DFT results

formula	space group	system	method	remark	result	experimental value
Au$_{5}$CdP	P4/mmm	-	PBEsol	-	energy of formation 0.01 eV per atom	-
hexagonal LiO	P63/mmc	-4.5% biaxial strain in the (10-10) plane	GW (G0W0@HSE06)	-	calculated band gap 7.02 eV	unstrained LiO (P63/mmc): optical gap = 3.0 eV (powder, 295 K, UV/Vis diffuse reflectance)
Sc4CSeS2	P-1	-2.4% biaxial strain in the (001) plane	PBEsol	-	volume 16.0 Å³ per atom	-
HfCu$_{2}$SSe$_{2}$	C2/m	-	PBEsol	-	median energy of the optical transitions 3.436 eV	-
IrF4	Fdd2	-1% biaxial strain in the (100) plane	PBEsol	-	volume 12.8 Å³ per atom	-
PbZrS3	Pm-3m	-	PBEsol	-	bulk modulus 82 GPa	-
SnNi$_{7}$	P-6m2	biaxial ε$_{∥}$ = -3.6%, (0001) plane	r2SCAN	-	net moment 0.40 μB per atom	-
Al$_{3}$W$_{2}$C$_{5}$	R-3m	-	PET-OMat-S (machine-learned potential)	-	bulk modulus 232 GPa	-
CdI2-type HfS$_{2}$	-	+1% [0001] uniaxial strain	TASK	-	hole mass (harmonic mean over directions) 0.945 m_e	-
DyLi$_{3}$	Fm-3m	-	LDA	-	net moment 1.20 μB per atom	-
Mo4AlGeC2	P-6m2	-	PBEsol	-	elastic constant C33 359.0 GPa; elastic constant C44 126.2 GPa; Poisson's ratio (Hill average) 0.284; longitudinal speed of sound in a polycrystal 6.639 km/s; transverse speed of sound in a polycrystal 3.647 km/s; elastic Debye temperature 514.0 K	-
Y2AsP	P4/mmm	-	MS-B86bl	-	energy of formation -1.67 eV per atom	-
MoBaS$_{4}$	I4$_{1}$/a	biaxial ε$_{∥}$ = +0.8%, (001) plane	HSE06	-	calculated band gap 1.91 eV	-
Ti2Nb2IrCu	P4/mmm	-	PET-MAD-S 1.6 (machine-learned potential)	without LO-TO splitting	top optical phonon 301 cm⁻¹	-
AgNCO	R3m	-	LDA	-	calculated smallest direct gap 1.608 eV	-
C$_{26}$H$_{12}$Se$_{8}$	P-1	lattice parameters set to C$_{26}$H$_{12}$S$_{8}$ values	r2SCAN+D3(BJ)	doubtful	hole mass (harmonic mean over directions) 0.823 m_e	-